| compound | space group | case | experiment | functional | remark | result |
|---|---|---|---|---|---|---|
| AsGa3Te3 | R3m, #160 | - | - | PBEsol | - | E_form 0.07 eV atom⁻¹ |
| stannite-type CdCu2GeTe4 | - | -1.2% biaxial strain in the (001) plane | - | HSE06 | - | computed band gap 0.75 eV |
| Y3Si | Pm-3m | - | - | HSE06 | - | electronic density of states near the Fermi level (within about 0.4 eV) 1.049 states/eV per atom |
| AgAlS2 | R3m, #160 | - | AgAlS2 (P3m1): volume 18.14 Å³/atom (diffraction) | r²SCAN | - | volume 18.4 Å3/atom |
| Sr2Cu3O5 | Cmmm | -1% biaxial strain in the (010) plane | Sr2Cu3O5 (Cmmm): a = 3.929 Å (290 K, powder X-ray diffraction, on the paper's own axes) | r²SCAN | - | length of lattice vector a 3.876 Å; cell length b 19.48 Å; unit cell dimension c 3.438 Å; calculated density 5.704 g/cc; avg. NN distance r_NN 2.042 Å; shortest Sr–neighbor distance in the first coordination shell 2.591 Å |
| AlNi3S4 | I-42m, #121 | - | - | MACE-MPA-0 (machine-learned potential) | - | K_0 86 GPa |
| AsIn3NSb | Cm, #8 | - | - | r²SCAN | - | volume 25.8 Å3/atom |
| CoGe2RuSi2 | R-3m, #166 | - | - | r²SCAN | - | volume 14.6 Å3/atom |
| Ti2V2Si2C | Cm | - | - | PET-OMAD-S (machine-learned potential) | - | volume 12.9 Å3/atom |
| S3W2 | P21/m, #11 | - | - | r²SCAN | - | volume 16.7 Å3/atom |
| C2Ge2TaTi3 | Pmm2, #25 | -0.8% uniaxial strain along [001] | - | PBEsol | doubtful: the average over energy may be far from the value at the Fermi level itself, and can even change the other way | electronic density of states near the Fermi level (within about 0.2 eV) 0.557 states/eV per atom |
| GeNi7 | Fm-3m, #225 | - | - | SevenNet-l3i5 (machine-learned potential) | - | E_form -0.13 eV atom⁻¹ |
| Hf2N2Se | P-3m1, #164 | - | - | SevenNet-0+D3(BJ) (machine-learned potential) | - | total energy with respect to the P63/mmc structure 1.17 meV atom⁻¹ |
| Au6In5 | C2/m, #12 | - | - | r²SCAN | - | volume 21.2 Å3/atom |
| Cu6NiZn | P4/mmm, #123 | - | - | r²SCAN | - | electronic density of states near the Fermi level (within about 0.2 eV) 0.343 states/eV per atom |
| CdPb6S8Sn | P2/m, #10 | - | - | GAM | doubtful: it includes the strain energy of another functional's geometry | E_form -0.38 eV atom⁻¹ |
| AuCu3 | I4/mmm, #139 | +4.5% uniaxial strain along [001], other dimensions held | - | EAM (force field) | - | energy relative to the unstrained structure 17.84 meV atom⁻¹; applied uniaxial stress (σ > 0 for tension) 9.304 GPa |
| VZr8 | I4/mmm, #139 | -3% biaxial strain in the (001) plane | - | r²SCAN | - | length of lattice vector a 10.78 Å; unit cell dimension c 3.391 Å; calculated density 6.581 g/cc; avg. NN distance r_NN 2.958 Å; shortest Zr–neighbor distance in the first coordination shell 2.884 Å; d_max from Zr to its first coordination shell 3.407 Å |
| C9H5N | P-1 | +3% biaxial strain in the (010) plane | - | r²SCAN+rVV10 | doubtful: the cell may not be fully relaxed | hole eff. mass (directional harmonic avg.) 3.256 m0 |
| MoPd3Si5 | P3m1, #156 | on the lattice of MoNi3Si5 | - | OFR2 | - | computed band gap 0.00 eV |
| Co4PSi3Y2 | P4mm, #99 | spins ferromagnetic | - | PBEsol | - | magnetic moment 0.07 μ_B/atom |
| C5FeS5 | C2/c, #15 | at 6 GPa | - | r²SCAN | - | computed lowest direct bandgap 1.570 eV |
| Cd5Hg2S7 | R3m, #160 | - | - | HSE06 | - | E_form -0.59 eV atom⁻¹ |
| Cd2InLiTe4 | I-42m, #121 | - | - | r²SCAN | - | volume 34.1 Å3/atom |